{"formula": "rhombohedral aluminum carbide", "sg": "R-3m", "case": "-2% (10-10) biaxial strain", "xc": "r2SCAN meta-GGA", "ε⊥ (normal to the (10-10) plane) [%]": 1.057}
{"formula": "B-tantalum pentoxide", "xc": "N12", "average high-frequency dielectric constant": 5.530, "zero-frequency electronic refractive index (directional average)": 2.352, "observed": "Ta2O5 (phase not stated): electronic permittivity = 4.8, refractive index = 2.28 (at 400 nm)"}
{"formula": "Nb3Ni2", "sg": "I4/mmm", "xc": "DFT (PBEsol)", "lowest zone-center optical phonon frequency (negative if imaginary) [cm-1]": 110.1, "phonon contribution to the basal-plane electrical resistivity at 300 K [micro-ohm cm]": 20.91, "phonon-limited electrical resistivity ρc at 300 K [micro-ohm cm]": 42.39, "λ": 0.554, "electron mean free path at 300 K [nm]": 4.344}
{"formula": "Ag2ZnGeTe4", "sg": "I-4", "xc": "PET-OMAD-S (machine-learned potential)", "volume [Å³ per atom]": 30}
{"formula": "Mn3Pb", "sg": "Pm-3m", "xc": "MS-PBEl", "remark": "not the ground state", "average DOS within approximately ±0.2 eV of the Fermi level [states/eV per atom]": 1.214, "mean magnitude of the group velocity on the Fermi surface [10⁵ m/s]": 2.862, "spin polarization near the Fermi level [%]": -64.84, "maximum site-projected spin moment [Bohr magnetons]": 3.726}
{"formula": "RbLiS", "sg": "P-6m2", "xc": "MACE-MPA-0 (machine-learned potential)", "formation energy from the elements [eV/atom]": -1.1}
{"formula": "Pb3GeS4", "sg": "Amm2", "xc": "r2SCAN meta-GGA", "volumetric mass density [g/cm3]": 6.816, "nearest-neighbor distance averaged over all atoms [angstrom]": 2.605, "unit cell dimension a [angstrom]": 8.358, "length of lattice vector b [angstrom]": 4.088, "lattice parameter c [angstrom]": 11.73, "average distance from the Ge site to its first coordination shell [angstrom]": 2.327}
{"formula": "Cd2Sn2ZnSe5", "sg": "R3m", "xc": "DFT-LDA", "volume [Å³ per atom]": 29}
{"formula": "CuPdIn", "sg": "C2/m", "case": "with the lattice vectors of PtPdIn", "xc": "DFT-LDA", "average DOS within approximately ±0.2 eV of the Fermi level [states/eV per atom]": 0.393}
{"formula": "Rh5Zn", "sg": "Cmmm", "xc": "r2SCAN meta-GGA", "lowest zone-center optical phonon frequency (negative if imaginary) [cm-1]": 134.2}
{"formula": "Cs2TlIrCl6", "sg": "Fm-3m", "xc": "DFT (PBEsol)", "lowest zone-center optical phonon frequency (negative if imaginary) [cm-1]": 25.04, "average high-frequency dielectric constant": 4.497, "zero-frequency electronic refractive index (directional average)": 2.121, "birefringence (ne − no)": 0.000}
{"formula": "AuSiP2", "sg": "P-4m2", "xc": "DFT-LDA", "θD from the mean sound velocity [K]": 302.7}
{"formula": "β-Ga2O3", "sg": "C2/m", "case": "-1% biaxial strain in the (001) plane", "xc": "DFT (PBEsol)", "calculated energy band gap [eV]": 2.3, "observed": "unstrained Ga2O3 (beta, monoclinic, C2/m): band gap = 4.6 eV (powder, 300 K, diffuse reflectance)"}
{"formula": "PbCd3SeTe3", "sg": "Pmm2", "xc": "r2SCAN+rVV10", "formation energy from the elements [eV/atom]": -0.5}
{"formula": "BeZnS2", "sg": "R3m", "xc": "r2SCAN meta-GGA", "unit cell dimension a [angstrom]": 3.630, "lattice parameter c [angstrom]": 17.86, "volumetric mass density [g/cm3]": 3.384, "nearest-neighbor distance averaged over all atoms [angstrom]": 2.163, "d_min(Zn–first shell) [angstrom]": 2.281, "distance from Zn to its farthest first-shell neighbor [angstrom]": 2.317}
{"formula": "CsPbBiCl6", "sg": "P312", "xc": "r2SCAN meta-GGA", "calculated energy band gap [eV]": 4.0}
{"formula": "Rb2NaCaF6", "sg": "Fm-3m", "case": "at 12 GPa", "xc": "PET-OMAD-S (machine-learned potential)", "volume [Å³ per atom]": 14}
{"formula": "ilmenite-type ZnGeO3", "sg": "R-3", "case": "+2.4% biaxial strain in the (0001) plane, other dimensions held", "xc": "r2SCAN meta-GGA", "total energy per atom referenced to zero strain [meV atom⁻¹]": 18.42, "mean biaxial stress (tension positive) [GPa]": 11.83}
{"formula": "AlWN3", "sg": "P21/m", "xc": "r2SCAN meta-GGA", "bulk modulus B0 [GPa]": 61}
{"formula": "SrCd2O3", "sg": "P-3m1", "xc": "PBEsol on HSE06 bands with spin–orbit coupling", "300 K electron mobility averaged over x, y and z [cm² V⁻¹ s⁻¹]": 243.6, "μe,ab (300 K) [cm² V⁻¹ s⁻¹]": 251.6, "300 K electron mobility along the crystallographic c-axis [cm² V⁻¹ s⁻¹]": 227.6}
{"formula": "LiSb3O4Cl2", "sg": "Amm2", "case": "+3% biaxial strain in the (100) plane", "xc": "DFT (PBEsol)", "lowest zone-center optical phonon frequency (negative if imaginary) [cm-1]": 66.16}
{"formula": "La2Bi", "sg": "I4/mmm", "xc": "HSE06 hybrid DFT", "remark": "without LO-TO splitting", "highest phonon wavenumber at q = 0 (without LO–TO splitting) [cm-1]": 114}
{"formula": "Sn2BiSbTe5", "sg": "R3m", "xc": "LAK", "remark": "doubtful: it includes the strain energy of another functional's geometry", "formation energy from the elements [eV/atom]": -0.1}
{"formula": "Cs2KRhCl6", "sg": "Fm-3m", "xc": "DFT (PBEsol)", "directional harmonic mean hole mass ⟨1/mh*⟩⁻¹ [m0]": 3.566, "polycrystalline shear modulus in the Voigt-Reuss-Hill approximation [GPa]": 10.17, "polycrystalline Young's modulus (Hill) [GPa]": 26.32, "C11 [GPa]": 48.94, "C12 [GPa]": 7.54}